DFT results

| crystal | symmetry | case | lab value | method | remark | result |
|---|---|---|---|---|---|---|
| Tl2MgZnH6 | Fm-3m, No. 225 | - | - | PBEsol | - | average volume per atom 11.9 Å³/atom |
| Ruddlesden-Popper Ba2RuO4 | - | under uniaxial strain of +2% in the [100] direction | - | PBEsol | - | average DOS within approximately ±0.2 eV of the Fermi level 0.555 states/eV per atom; energy difference ΔE with respect to the unstrained lattice 1.453 meV/atom; stress along the uniaxial loading direction (positive for tension) 2.003 GPa |
| Ni5Pd3 | I4/mmm, No. 139 | - | - | MACE-MPA-0 (machine-learned potential) | - | polycrystalline shear modulus in the Voigt-Reuss-Hill approximation 80.33 GPa; modulus of elasticity (Hill average) 210.6 GPa; stiffness matrix element C11 305.0 GPa; stiffness matrix element C12 97.00 GPa; stiffness matrix element C13 156.6 GPa; stiffness matrix element C33 239.4 GPa |
| HfTiO4 | C2 | +1% biaxial strain in the (001) plane | - | optB88-vdW | - | energy difference ΔE with respect to the unstrained lattice 1.786 meV/atom; mean in-plane normal stress in the tension-positive convention 2.240 GPa |
| ilmenite-type LiAsO3 | R-3, No. 148 | - | - | vdW-DF-cx | - | calculated min. direct gap 3.231 eV |
| Li2FeO3 | C2/m, No. 12 | - | - | PBE+U | - | average DOS within approximately ±0.4 eV of the Fermi level 0.280 states/eV per atom; spin polarisation in the vicinity of the Fermi level 100 %; largest on-site spin moment 3.705 μB |
| body-centered cubic Nb | - | - | volume = 17.98 Å³/atom (diffraction) | r2SCAN | - | average volume per atom 18.3 Å³/atom |
| CdHgZn2S4 | P3m1, No. 156 | (0001) in-plane biaxial strain of -1.2% | - | Stillinger-Weber (force field) | - | average volume per atom 21.9 Å³/atom |
| Fe15Co | Pm-3m, No. 221 | under uniaxial strain of -1% in the [001] direction | - | PBEsol | - | magnetic moment per atom 2.22 μB/atom |
| tetragonal PbTiO3 | - | uniaxial [001] strain of +3%, laterally clamped | - | GLLB-SC | - | hole eff. mass (directional harmonic avg.) 0.640 mₑ |
| Li3Cr3FeO8 | P-1, No. 2 | - | - | PBE+U | - | E_f -2.20 eV atom⁻¹ |
| Co3ZnF8 | P2/m, No. 10 | - | - | PBE | doubtful | hole eff. mass (directional harmonic avg.) 7.031 mₑ |